potassium nickel selenide (KNi2Se2) [I4/mmm], under 12 GPa pressure by rev-vdW-DF2 => volume 16.7 Å³ per atom; vs experiment: KNi2Se2 (I4/mmm) at ambient pressure: volume 20.49 Å³/atom (300 K, diffraction)
Nb2Mo3 [R-3m] by DFT-r2SCAN => density of states within about 0.2 eV of the Fermi level 0.526 states/eV per atom